Formula; Symmetry; Functional; Calculated E_gap [eV]; measured
Mg₂PN₃; Cmc2₁, #36; r2SCAN; 4.3; optical gap = 5.0 eV (at an unstated temperature, by diffuse reflectance spectroscopy)
vacancy-ordered double perovskite Rb₂HfBr₆; -; r2SCAN+rVV10; 3.5; -
AgGa₂Te₃I; Cm, #8; HSE06; 1.3; -